PBEsol predicts that Cu4SnSiS6 (space group Cm) (-3.6% biaxial strain in the (001) plane, other dimensions held) (remark: without LO-TO splitting) has an ω$_{max}$(Γ) of 559 cm⁻¹.
PBEsol predicts that ordered Cd$_{0.25}$Zn$_{0.75}$O (space group P$\bar{4}$m2) (ε_[001] = -1%, uniaxial) (remark: without LO-TO splitting) has an ω$_{max}$(Γ) of 518 cm⁻¹.
r²SCAN predicts that rhombohedral Al$_4$C$_3$ (under +1.8% shear between [0001] and [11$\bar{2}$0]) (remark: without LO-TO splitting) has an ω$_{max}$(Γ) of 883 cm⁻¹. Experiment gives Al4C3 (R-3m) a highest zone-centre phonon of 864 cm⁻¹ (the highest of six Raman-active modes, at room temperature, by Raman spectroscopy, on a powder).
r²SCAN predicts that Mg5Se2Te3 (space group I-4m2) (remark: without LO-TO splitting) has an ω$_{max}$(Γ) of 303 cm⁻¹.
r²SCAN+D3(BJ) predicts that PNO2Br6 (space group C2/m) (remark: without LO-TO splitting) has an ω$_{max}$(Γ) of 2381 cm⁻¹.
PBEsol gives PtRu (space group P4/nmm) (remark: without LO-TO splitting) an ω$_{max}$(Γ) of 238 cm⁻¹.
PBEsol gives ZnPbAsSb (space group Cc) (remark: without LO-TO splitting) an ω$_{max}$(Γ) of 236 cm⁻¹.
PBEsol gives YPb2 (space group Cmcm) (+1.5% biaxial strain in the (100) plane) (remark: without LO-TO splitting) an ω$_{max}$(Γ) of 149 cm⁻¹.
LDA predicts that SnPb$_2$Br$_6$ (space group R$\bar{3}$m) (at 2 gigapascals) (remark: without LO-TO splitting) has an ω$_{max}$(Γ) of 173 cm⁻¹.
SevenNet-l3i5 (machine-learned potential) predicts that Tl$_2$In (space group I4/mmm) (remark: without LO-TO splitting) has an ω$_{max}$(Γ) of 68 cm⁻¹.
r²SCAN gives SnSrBa$_2$O (space group P4/mmm) (remark: without LO-TO splitting) an ω$_{max}$(Γ) of 209 cm⁻¹.
HISS predicts that AlFeMn$_2$ (space group P4/mmm) (at the lattice parameters of Mn$_2$FeGa) (remark: doubtful: it relaxed to a cell whose proportions differ from the given one's by over 8%; without LO-TO splitting) has an ω$_{max}$(Γ) of 305 cm⁻¹.
PBEsol predicts that ordered SnGe$_{1.5}$Si$_{0.5}$N$_4$ (space group R3m) (ε_[0001] = -0.75%, uniaxial) (remark: without LO-TO splitting) has an ω$_{max}$(Γ) of 881 cm⁻¹.
HSE06 predicts that MgCdSTe (space group P3m1) (remark: without LO-TO splitting) has an ω$_{max}$(Γ) of 344 cm⁻¹.
PBEsol gives ordered Ga$_{0.5}$Al$_{0.5}$N (space group Cm) (remark: without LO-TO splitting) an ω$_{max}$(Γ) of 703 cm⁻¹.
r²SCAN gives AlBa$_2$GeP (space group P2$_1$/m) (remark: without LO-TO splitting) an ω$_{max}$(Γ) of 333 cm⁻¹.
r²SCAN predicts that SnInRbBr$_6$ (space group P312) (remark: without LO-TO splitting) has an ω$_{max}$(Γ) of 177 cm⁻¹.
PET-OMat-S (machine-learned potential) predicts that Mo2GaC (space group R-3m) (on the lattice of Cr2GaC) (remark: without LO-TO splitting) has an ω$_{max}$(Γ) of 753 cm⁻¹.
r²SCAN gives rutile SnO$_2$ (remark: without LO-TO splitting) an ω$_{max}$(Γ) of 764 cm⁻¹. In experiments on it, the highest zone-centre phonon is 776 cm⁻¹ (rutile, single crystal, B2g, Raman).
PBEsol predicts that Cu2Al3 (space group P-3m1) (+2% uniaxial strain along [11-20]) (remark: without LO-TO splitting) has an ω$_{max}$(Γ) of 357 cm⁻¹.
PBEsol gives GaPtSr (space group P6$_3$/mmc) (remark: without LO-TO splitting) an ω$_{max}$(Γ) of 206 cm⁻¹.
r²SCAN gives Li$_2$GeSe$_3$ (space group Imm2) (biaxial ε$_∥$ = -1%, (001) plane) (remark: without LO-TO splitting) an ω$_{max}$(Γ) of 369 cm⁻¹.
r²SCAN gives RhCoNb$_{10}$ (space group C2/m) (+3% (100) biaxial strain, out-of-plane dimension fixed) (remark: without LO-TO splitting) an ω$_{max}$(Γ) of 226 cm⁻¹.
PBEsol gives Al$_4$Pt$_2$Ru (space group R$\bar{3}$m) (ε_[0001] = +1%, uniaxial) (remark: without LO-TO splitting) an ω$_{max}$(Γ) of 350 cm⁻¹.
HSE06 predicts that LuBa$_2$PO$_6$ (space group Fm$\bar{3}$m) (remark: without LO-TO splitting) has an ω$_{max}$(Γ) of 780 cm⁻¹.
PET-OMAD-S (machine-learned potential) gives Zn$_3$Pt (space group Pmm2) (remark: without LO-TO splitting) an ω$_{max}$(Γ) of 224 cm⁻¹.
r²SCAN gives MgCa$_2$Se$_3$ (space group Cc) (remark: without LO-TO splitting) an ω$_{max}$(Γ) of 271 cm⁻¹.
PBEsol gives InGa3N4 (space group P3m1) (remark: without LO-TO splitting) an ω$_{max}$(Γ) of 707 cm⁻¹.
SevenNet-l3i5 (machine-learned potential) predicts that WNi3 (space group I4/mmm) (remark: without LO-TO splitting) has an ω$_{max}$(Γ) of 241 cm⁻¹.
r²SCAN predicts that Zn$_3$SeTe$_2$ (space group P3m1) (remark: without LO-TO splitting) has an ω$_{max}$(Γ) of 216 cm⁻¹.
r²SCAN predicts that AuCsO (space group Cmcm) (remark: without LO-TO splitting) has an ω$_{max}$(Γ) of 525 cm⁻¹.
r²SCAN predicts that AlW$_3$ (space group Pm$\bar{3}$n) (remark: without LO-TO splitting) has an ω$_{max}$(Γ) of 354 cm⁻¹.